compound; symmetry; system; experimental value; theory; remark; result
orthorhombic Zr2HfN3 (001); Immm; 19.3 Å slab; -; DFT-PBEsol; -; workfunction 2.93 eV
cubic CrK2F6; -; -; -; LAK; -; mean atomic volume 14.3 Å3/atom
InGaSe2; Cm; sheet, 1 layer; -; PBE+D3(BJ); doubtful; ionization potential 5.88 eV
tetragonal Ga3Zr (100); I4/mmm; 9.7 Å slab; -; DFT-PBEsol; -; specific surface energy 1.72 J m-2
monoclinic SiC (100); C2/m; 19.9 Å slab; SiC (4H, P63mc): electron affinity = 3.17 eV; r2SCAN+D3(BJ); -; E_vac − E_CBM 3.49 eV
orthorhombic PbGeSSe (100); Pmn2_1; 4.0 Å slab; -; DFT-PBEsol; -; E_vac − E_CBM 3.66 eV
monoclinic ZnCd2Te3; Pm; -; -; PBEsol+D3; -; m_e* 0.07 m₀
Pd (001); -; 3.9 Å slab; Pd (Fm-3m): work function = 5.12 eV (given as chemical potential of solid metal); DFT-PBEsol; -; workfunction 5.24 eV
orthorhombic W2C; Pbcn; -; "a = 4.719, b = 6.017, c = 5.181 Å (single crystal, single-crystal X-ray diffraction, on the paper's own axes); W2C (close-packed hexagonal, P63/mmc): density = 17.2 g/cm³"; DFT-PBEsol; -; "unit-cell parameter a 4.713 Å; length of lattice vector b 6.043 Å; c-axis length 5.182 Å; crystal density 17.09 g/cm³; mean nearest-neighbor separation 2.097 Å; shortest interatomic contact 2.097 Å"
InGaBi2; P3m1; (11-20) surface, 7.0 Å film; -; PBE+D3; -; calculated lowest direct bandgap 0.759 eV
WC-type NbN; P-6m2; (11-20) surface, 7.3 Å film; -; DFT-PBE; -; DOS within ~0.2 eV of E_F 0.535 states/eV per atom
Bi4SSeTe4; C2/m; -; -; r2SCAN+rVV10; -; calculated lowest direct bandgap 0.281 eV